Volume, by material and method

KZrVF7 (Pnna)
- calculated, r2SCAN+U: 14.04 Å³/atom
- measured: 14.17 Å³/atom (diffraction)

C3HClS3 (P21/c)
- calculated, rVV10: 17.6 Å³/atom
- calculated, r2SCAN+rVV10: 17.61 Å³/atom
- calculated, r2SCAN+D3(BJ): 17.81 Å³/atom
- measured: 18.71 Å³/atom (295 K, diffraction)

berlinite AlPO4
- calculated, SevenNet-l3i5 (machine-learned potential): 13.78 Å³/atom
- calculated, CHGNet 0.3.0 (machine-learned potential): 13.93 Å³/atom
- calculated, DFT-PBE: 13.75 Å³/atom
- calculated, MACE-MPA-0+D3(BJ) (machine-learned potential): 12.95 Å³/atom
- measured: 12.89 Å³/atom (diffraction)
- measured: 12.88 Å³/atom (298 K, diffraction)

AgCNS (Pnnm)
- calculated, DFT (r2SCAN): 20.04 Å³/atom
- calculated, PET-OMat-S (machine-learned potential): 21.8 Å³/atom
- calculated, hybrid DFT (HSE06): 21.72 Å³/atom
- calculated, DFT-PBEsol: 19.57 Å³/atom
- calculated, DFT (LDA): 18.28 Å³/atom
- measured: 20.16 Å³/atom (diffraction)